Simulation summary

r2SCAN meta-GGA predicts that In2NbO5 (P2/c) has a formation energy from the elements of -2.19 eV per atom.
r2SCAN meta-GGA predicts that monoclinic Sr2Y2S5 (#11) has a formation energy from the elements of -2.44 eV per atom.
r2SCAN+rVV10 predicts that monoclinic In2SnO5 (#9) has a formation energy from the elements of -1.88 eV per atom.
r2SCAN+rVV10 gives zincblende indium(III) antimonide (#216) a formation energy from the elements of -0.20 eV per atom. In the lab, InSb (F-43m) shows a formation enthalpy of -0.158 eV/atom.
r2SCAN meta-GGA predicts that BaLaNbO5 (P21/c) has a formation energy from the elements of -3.37 eV per atom.
r2SCANh predicts that Li2MnGaN4 (I-4) has a formation energy from the elements of -0.15 eV per atom.
r2SCAN meta-GGA gives orthorhombic Ba2Cu2Se3 (#44) a formation energy from the elements of -1.38 eV per atom.
r2SCAN+U predicts that trigonal Cr2WO6 (#150) has a formation energy from the elements of -2.27 eV per atom.
r2SCAN+U+rVV10 predicts that Sn2VO4 (P42/mbc) has a formation energy from the elements of -1.89 eV per atom.
r2SCAN meta-GGA gives ScTa6Ge (Cmcm) a formation energy from the elements of -0.18 eV per atom.
r2SCAN meta-GGA predicts that orthorhombic WRh (#51) has a formation energy from the elements of -0.14 eV per atom.
r2SCAN+U gives tetragonal NiBO2 (#122) a formation energy from the elements of -1.58 eV per atom.
r2SCAN+rVV10 predicts that tetragonal Cs5InTe4 (#111) has a formation energy from the elements of -0.97 eV per atom.
r2SCAN meta-GGA gives tetragonal Mo4B (#125) a formation energy from the elements of 0.09 eV per atom.
r2SCAN meta-GGA gives gamma-CuI (F-43m) a formation energy from the elements of -0.20 eV per atom. Experiment gives it a formation enthalpy of -67.8 kJ/mol (marshite, 298 K).
r2SCAN+rVV10 predicts that tetragonal CrMnAsF (#129) has a formation energy from the elements of -1.21 eV per atom.
optB86b-vdW predicts that trigonal AgBiI (#164) has a formation energy from the elements of -0.04 eV per atom.
r2SCAN+rVV10 gives orthorhombic Cu2CSe3 (#74) a formation energy from the elements of 0.19 eV per atom.
r2SCAN+U predicts that rhombohedral GdCuO3 (#167) has a formation energy from the elements of -2.20 eV per atom.
r2SCAN meta-GGA predicts that monoclinic Ga2B (#3) has a formation energy from the elements of 0.09 eV per atom.
r2SCAN meta-GGA predicts that Mg3Au2Al5 (C2/c) has a formation energy from the elements of -0.32 eV per atom.
r2SCAN meta-GGA predicts that monoclinic ScGe3N5 (#11) has a formation energy from the elements of -0.56 eV per atom.
r2SCAN+rVV10 gives monoclinic Ta2Te5 (#11) a formation energy from the elements of -0.34 eV per atom.
r2SCAN+rVV10 gives triclinic Ta2CO7 (#2) a formation energy from the elements of -2.58 eV per atom.
HSE06 hybrid DFT predicts that orthorhombic TiB4O8 (#62) has a formation energy from the elements of -2.57 eV per atom.
r2SCAN meta-GGA gives Pr2Cd6O8(O2) (P-1) a formation energy from the elements of -1.73 eV per atom.
r2SCAN+rVV10 gives triclinic Bi2ZrO5 (#1) a formation energy from the elements of -2.19 eV per atom.
r2SCAN+rVV10 gives Nb2SeS2 (P1) a formation energy from the elements of -1.20 eV per atom.
DFT (PBEsol) gives hexagonal TiNb3VTe2Se6 (#194) a formation energy from the elements of -0.86 eV per atom.
r2SCAN meta-GGA gives tetragonal NbGe3 (#139) a formation energy from the elements of 0.04 eV per atom.
r2SCAN meta-GGA gives tetragonal HfWO4 (#119) a formation energy from the elements of -2.70 eV per atom.
r2SCAN+rVV10 gives Fr5BiH2 (I4/mcm) a formation energy from the elements of -0.32 eV per atom.